Simulation summary

PBEsol predicts that BaSrAu₂Si₂ in P6̄m2 (3/3 superlattice) has a calculated band gap of 0.00 eV.

r2SCAN gives TaN in P6̄2m a volume of 11.4 Å³/atom. When it is measured, the volume is 11.34 Å³/atom (diffraction).

PBEsol predicts that Li₂RuIrNi₂Ga₂ in P4̄m2 (2/2 superlattice) has a density of states within about 0.4 eV of the Fermi level of 0.632 states/eV per atom.

HSE06 predicts that 3R-WSe₂ in R3m has a calculated band gap of 1.54 eV. In the lab, WSe2 (2H, P63/mmc) shows a band gap of 1.2 eV (bulk, indirect).

HSE06 predicts that NaCuMnSe2 in P3m1 has a calculated band gap of 1.49 eV.

r2SCAN predicts that Au₄In₄BiSb in P3̄m1 (2/2 superlattice) has a volume of 24.6 Å³/atom.

MACE-MPA-0 (machine-learned potential) predicts that FeCo2Al in Fm-3m has a formation energy of -0.34 eV/atom. As measured, FeCo2Al (alloy, Pm-3m) has a formation enthalpy of -90 kJ/mol (298 K, high-temperature direct synthesis calorimetry).

HSE06+D3(BJ) predicts that ZrMoSe₄ in Cm has a calculated band gap of 0.00 eV.